According to DFT (r2SCAN), WTiCSi [R3m, rhombohedral] has a mean atomic volume of 13.0 Å³ per atom. According to non-SCC DFTB (tight binding), alpha-quartz SiO2 (biaxially strained by +3% in the (0001) plane) has a mean atomic volume of 13.0 Å³ per atom. As measured, unstrained SiO2 (P3121) has a volume of 12.56 Å³/atom (diffraction). According to DFT-PBE, Hf2Sn3O10 [Cmmm, orthorhombic] has a mean atomic volume of 12.7 Å³ per atom. According to PET-OMat-S (machine-learned potential), TaW4 [C2/m] (+2.4% biaxial strain in the (001) plane) has a mean atomic volume of 16.9 Å³ per atom. According to DFT-PBE, Ge2Si [I4/mmm, tetragonal] has a mean atomic volume of 18.8 Å³ per atom. According to DFT-PBEsol, vacancy-ordered double perovskite Cs2TiCl6 (pressure: 6 GPa) has a mean atomic volume of 23.3 Å³ per atom. In the lab, Cs2TiCl6 (Fm-3m) at ambient pressure shows a volume of 29.64 Å³/atom (diffraction). At the vdW-DF-C09 level, NiFe2 [Fm-3m, cubic] shows a mean atomic volume of 13.1 Å³ per atom. At the PET-MAD-S 1.6 (machine-learned potential) level, HfTaV4 [R-3m] shows a mean atomic volume of 15.6 Å³ per atom. According to DFT (r2SCAN), ordered Ta0.2Nb0.8C [P-6m2, hexagonal] has a mean atomic volume of 11.6 Å³ per atom. According to SevenNet-l3i5+D3(BJ) (machine-learned potential), BaCdOS [R3m] has a mean atomic volume of 21.3 Å³ per atom. At the DFT-PBE level, MnFe6Co [I4/mmm] shows a mean atomic volume of 11.4 Å³ per atom. At the MACE-MPA-0 (machine-learned potential) level, Ba2ScNbO6 [Amm2, orthorhombic] shows a mean atomic volume of 14.7 Å³ per atom. At the DFT-PBEsol level, Fe2CoNi [Fm-3m, cubic] (pressure: 6 GPa) shows a mean atomic volume of 10.7 Å³ per atom. At the MACE-MPA-0 (machine-learned potential) level, alpha-Sn [Fd-3m] (at 3 GPa) shows a mean atomic volume of 33.5 Å³ per atom. In experiments on Sn (Fd-3m) at ambient pressure, the volume is 34.19 Å³/atom (diffraction). According to DFT-PBEsol, WMoN2 [P-6m2] (P-6m2 order with 25% unlike pairs) has a mean atomic volume of 10.1 Å³ per atom. At the rigid-ion Morse (force field) level, CuFeSn2O6 [R3, rhombohedral] shows a mean atomic volume of 10.8 Å³ per atom.